Calculated properties

Compound  Symmetry  Case  Theory  Formation enthalpy [eV atom⁻¹]  expt.
LiPtSn  F$\bar{4}$3m  -  SCAN+rVV10  -0.69  -
BiO$_6$Ru$_2$  P$\bar{3}$1m  -  SevenNet-0 (machine-learned potential)  -1.06  -
TiNbCo4  R3m  -  PBEsol  -0.27  -
IO$_6$PbSc  P312  -  WC  -1.37  -
AgCu$_7$  Fm$\bar{3}$m  -  BEEF-vdW  0.06  -
zirconium titanate  I$\bar{4}$m2  -  r2SCAN  -3.53  ZrTiO4 (alloy, Pbcn): formation enthalpy -2024 kJ/mol (298 K, oxide-melt solution calorimetry)
Ge$_4$MoNb$_4$TaZr$_2$  I4mm  -  N12  -0.56  -
Cs$_2$O$_6$RuSc  Fm$\bar{3}$m  -  MACE-MPA-0 (machine-learned potential)  -1.72  -
CdLa$_2$NiO$_6$  R3  R3 order with 43% unlike pairs  r2SCAN  -2.37  -
BBrO$_3$Sn$_2$  P321  -  r2SCAN  -1.74  -
Pd$_8$TaZr  Cmmm  -  RPA@r2SCAN  -0.23  -
La$_3$MgO  Pmmm  -  PBEsol  -1.15  -